{"formula": "monoclinic Mn₂Fe₆O₁₁", "sg": "C2/m", "xc": "r2SCAN", "largest local moment [Bohr magnetons]": 3.69, "volume magnetization μ_0M [T]": 0.02, "abs(P(E_F)) [%]": 4, "energy advantage of parallel spin alignment over the best alternative arrangement [meV per magnetic atom]": -219}
{"formula": "Mn2FeAsO6", "sg": "R3", "xc": "r2SCAN+U", "largest local moment [Bohr magnetons]": 4.15, "volume magnetization μ_0M [T]": 0.55, "energy advantage of parallel spin alignment over the best alternative arrangement [meV per magnetic atom]": -96}
{"formula": "RbMn3O6", "sg": "Cmcm", "xc": "r2SCAN+rVV10", "largest local moment [Bohr magnetons]": 3.16, "volume magnetization μ_0M [T]": 0.00, "energy advantage of parallel spin alignment over the best alternative arrangement [meV per magnetic atom]": -46}
{"formula": "Ti4F9", "sg": "Pm-3m", "xc": "r2SCAN+U", "remark": "the magnetic order is undecided", "largest local moment [Bohr magnetons]": 1.46, "volume magnetization μ_0M [T]": 0.58, "abs(P(E_F)) [%]": 100, "energy advantage of parallel spin alignment over the best alternative arrangement [meV per magnetic atom]": 2}
{"formula": "monoclinic Na₂Mn₃O₄", "sg": "C2/m", "xc": "r2SCAN+rVV10", "largest local moment [Bohr magnetons]": 3.69, "volume magnetization μ_0M [T]": 0.00, "energy advantage of parallel spin alignment over the best alternative arrangement [meV per magnetic atom]": -390}
{"formula": "tetragonal CsTiF₄", "sg": "P4/mmm", "xc": "r2SCAN+rVV10", "largest local moment [Bohr magnetons]": 0.68, "volume magnetization μ_0M [T]": 0.00, "energy advantage of parallel spin alignment over the best alternative arrangement [meV per magnetic atom]": -34}
{"formula": "LaNiO3", "sg": "Pnma", "xc": "r2SCAN", "largest local moment [Bohr magnetons]": 0.98, "volume magnetization μ_0M [T]": 0.21, "abs(P(E_F)) [%]": 100, "energy advantage of parallel spin alignment over the best alternative arrangement [meV per magnetic atom]": 13}
{"formula": "monoclinic Li₅Ni₂Fe₂O₁₀", "sg": "C2", "xc": "r2SCAN+U", "largest local moment [Bohr magnetons]": 3.93, "volume magnetization μ_0M [T]": 0.50}
{"formula": "orthorhombic LiCrTcO₄", "sg": "Imm2", "xc": "r2SCAN+U", "largest local moment [Bohr magnetons]": 2.42, "volume magnetization μ_0M [T]": 0.00, "energy advantage of parallel spin alignment over the best alternative arrangement [meV per magnetic atom]": -119}
{"formula": "Na2FePtO4(OH)", "sg": "C2/m", "xc": "r2SCAN+U", "remark": "the magnetic order is undecided", "largest local moment [Bohr magnetons]": 3.99, "volume magnetization μ_0M [T]": 0.54, "energy advantage of parallel spin alignment over the best alternative arrangement [meV per magnetic atom]": 0.0}
{"formula": "tetragonal Pb₂Fe₂O₅", "sg": "P4mm", "xc": "r2SCAN+U", "largest local moment [Bohr magnetons]": 3.78, "volume magnetization μ_0M [T]": 0.00, "energy advantage of parallel spin alignment over the best alternative arrangement [meV per magnetic atom]": -264}
{"formula": "orthorhombic Gd₄BiO₄Cl", "sg": "Cmmm", "xc": "r2SCAN+rVV10", "largest local moment [Bohr magnetons]": 6.85, "volume magnetization μ_0M [T]": 0.00, "energy advantage of parallel spin alignment over the best alternative arrangement [meV per magnetic atom]": -7}
{"formula": "cubic Co₃ZnH", "sg": "Pm-3m", "xc": "r2SCAN", "largest local moment [Bohr magnetons]": 1.43, "volume magnetization μ_0M [T]": 1.04, "abs(P(E_F)) [%]": 83, "energy advantage of parallel spin alignment over the best alternative arrangement [meV per magnetic atom]": 31}
{"formula": "orthorhombic RhVCl₆", "sg": "Fdd2", "xc": "PBE", "largest local moment [Bohr magnetons]": 1.66, "volume magnetization μ_0M [T]": 0.00, "energy advantage of parallel spin alignment over the best alternative arrangement [meV per magnetic atom]": -3}
{"formula": "hexagonal KNiCl₃", "sg": "P6₃/mmc", "xc": "r2SCAN+U", "largest local moment [Bohr magnetons]": 1.67, "volume magnetization μ_0M [T]": 0.00, "energy advantage of parallel spin alignment over the best alternative arrangement [meV per magnetic atom]": -7}
{"formula": "monoclinic Ag₂Mn₃Cl₈", "sg": "C2/m", "xc": "r2SCAN+U+rVV10", "remark": "the magnetic order is undecided", "largest local moment [Bohr magnetons]": 4.48, "volume magnetization μ_0M [T]": 0.00, "energy advantage of parallel spin alignment over the best alternative arrangement [meV per magnetic atom]": -8}
{"formula": "monoclinic Ca₄Mn₃PtO₁₂", "sg": "P2₁/c", "xc": "r2SCAN+U", "largest local moment [Bohr magnetons]": 2.66, "volume magnetization μ_0M [T]": 0.16, "abs(P(E_F)) [%]": 62, "energy advantage of parallel spin alignment over the best alternative arrangement [meV per magnetic atom]": -4.6}
{"formula": "tetragonal UNiAs₂", "sg": "P4/nmm", "xc": "r2SCAN", "largest local moment [Bohr magnetons]": 2.18, "volume magnetization μ_0M [T]": 0.00, "abs(P(E_F)) [%]": 0.0, "energy advantage of parallel spin alignment over the best alternative arrangement [meV per magnetic atom]": -13}
{"formula": "BeFeF4", "sg": "I41/amd", "xc": "r2SCAN+U", "largest local moment [Bohr magnetons]": 3.57, "volume magnetization μ_0M [T]": 0.00, "energy advantage of parallel spin alignment over the best alternative arrangement [meV per magnetic atom]": -7}
{"formula": "tetragonal LiMn₂AgAs₂", "sg": "P4/nmm", "xc": "r2SCAN", "largest local moment [Bohr magnetons]": 4.01, "volume magnetization μ_0M [T]": 0.00, "energy advantage of parallel spin alignment over the best alternative arrangement [meV per magnetic atom]": -404.4}
{"formula": "tetragonal KTiF₄", "sg": "P4/mmm", "xc": "r2SCAN+rVV10", "largest local moment [Bohr magnetons]": 0.68, "volume magnetization μ_0M [T]": 0.00, "energy advantage of parallel spin alignment over the best alternative arrangement [meV per magnetic atom]": -42}
{"formula": "K13Fe4O17", "sg": "P1", "xc": "r2SCAN+U", "remark": "the magnetic order is undecided", "largest local moment [Bohr magnetons]": 2.34, "volume magnetization μ_0M [T]": 0.09, "energy advantage of parallel spin alignment over the best alternative arrangement [meV per magnetic atom]": -1}
{"formula": "Ca2NiWO6", "sg": "R3", "xc": "r2SCAN+U", "largest local moment [Bohr magnetons]": 1.70, "volume magnetization μ_0M [T]": 0.00, "energy advantage of parallel spin alignment over the best alternative arrangement [meV per magnetic atom]": -10.8, "measured": "Ca2NiWO6 (P21/c): ordered moment = 1.94 μB (for Ni, 10 K, neutron powder diffraction)"}
{"formula": "tetragonal RbFe₂Br₂F₅", "sg": "I4/mmm", "xc": "r2SCAN+rVV10", "largest local moment [Bohr magnetons]": 3.83, "volume magnetization μ_0M [T]": 0.00, "energy advantage of parallel spin alignment over the best alternative arrangement [meV per magnetic atom]": -120.8}